ZnSiN$_{2}$ [R$\bar{3}$m, rhombohedral] was studied in MACE-MPA-0 (machine-learned potential), where its average volume per atom equals 8.9 Å3/atom. NaAlNBr [R3m] was studied in rev-vdW-DF2, where its average volume per atom equals 23.2 Å3/atom. ordered Hf$_{0.5}$Zr$_{0.5}$SiO$_{4}$ [I$\bar{4}$, tetragonal] ([001] axis strained uniaxially by +1%) was studied in PET-MAD-S 1.6 (machine-learned potential), where its average volume per atom equals 9.8 Å3/atom. Within BLYP, wurtzite HgTe (under biaxial strain of -1.2% in the (11$\bar{2}$0) plane) is found to have an average volume per atom of 39.9 Å3/atom. Experiment gives unstrained HgTe (F-43m) a volume of 33.70 Å³/atom (diffraction). Ti4NbN5 [I4/m] (-3% biaxial strain in the (001) plane) was studied in GFN1-xTB (tight binding), where its average volume per atom equals 8.2 Å3/atom. Cd2SSe [P-4m2] was studied in WC, where its average volume per atom equals 26.3 Å3/atom. MgAl [R-3m] was studied in PBEsol, where its average volume per atom equals 19.1 Å3/atom. Within GFN1-xTB (tight binding), SnSi$_{2}$ [P6/mmm, hexagonal] (remark: doubtful: it relaxed to a cell whose proportions differ from the given one's by over 8%) is found to have an average volume per atom of 17.1 Å3/atom. Within PW91, hcp Mg [P6$_{3}$/mmc, hexagonal] (at p = 3 GPa) is found to have an average volume per atom of 21.3 Å3/atom. In the lab, Mg (P63/mmc) at ambient pressure shows a volume of 23.24 Å³/atom (diffraction). Within PBE+D3(BJ), ZnCdAl [P4mm, tetragonal] is found to have an average volume per atom of 18.3 Å3/atom. WReSe$_{3}$Te [P3m1, trigonal] was studied in rev-vdW-DF2, where its average volume per atom equals 21.9 Å3/atom. BaSrZr2O6 [Amm2] (-1.5% biaxial strain in the (100) plane) was studied in PBEsol, where its average volume per atom equals 14.1 Å3/atom. ordered Ga$_{0.5}$Al$_{0.5}$Sb [P$\bar{4}$m2, tetragonal] was studied in PBE, where its average volume per atom equals 30.1 Å3/atom. Within SevenNet-l3i5 (machine-learned potential), MnFe$_{2}$Ni$_{9}$ [P4/mmm, tetragonal] (under biaxial strain of -1.5% in the (110) plane) is found to have an average volume per atom of 10.9 Å3/atom. Within SevenNet-0 (machine-learned potential), Ta$_{5}$CN$_{4}$ [R$\bar{3}$m, rhombohedral] (at p = 3 GPa) is found to have an average volume per atom of 10.9 Å3/atom. MgAl$_{2}$CGe [P3m1, trigonal] (at p = 3 GPa) was studied in r2SCAN, where its average volume per atom equals 14.8 Å3/atom. ordered Ga$_{1.5}$Al$_{0.5}$BN$_{3}$ [Cm, monoclinic] (at p = 8 GPa) was studied in PBEsol, where its average volume per atom equals 9.0 Å3/atom. Within r2SCAN, ordered Hf$_{0.25}$Ti$_{0.75}$N [R$\bar{3}$m, rhombohedral] ([0001] axis strained uniaxially by -1%) is found to have an average volume per atom of 10.0 Å3/atom. Within MACE-MPA-0 (machine-learned potential), PbF2 [Fm-3m] is found to have an average volume per atom of 18.1 Å3/atom. As measured, it has a volume of 18.02 Å³/atom (diffraction). ordered Ga$_{0.2}$Al$_{0.8}$As [I$\bar{4}$, tetragonal] was studied in GFN1-xTB (tight binding), where its average volume per atom equals 22.1 Å3/atom. Within PBE, InGaPAs [R3m] (-1.5% uniaxial strain along [11-20]) is found to have an average volume per atom of 24.9 Å3/atom. InBSb$_{2}$ [P3m1, trigonal] (at p = 3 GPa) was studied in PBE, where its average volume per atom equals 25.0 Å3/atom. 4H-ZnS [P6$_{3}$mc, hexagonal] (under biaxial strain of -4.5% in the (0001) plane) was studied in revPBE+D3(BJ), where its average volume per atom equals 18.0 Å3/atom. Measurements on unstrained ZnS (4-layer polytype, P63mc) find a volume of 19.81 Å³/atom (diffraction). MgHg$_{2}$S$_{3}$ [Pmn2$_{1}$, orthorhombic] was studied in LDA, where its average volume per atom equals 23.8 Å3/atom.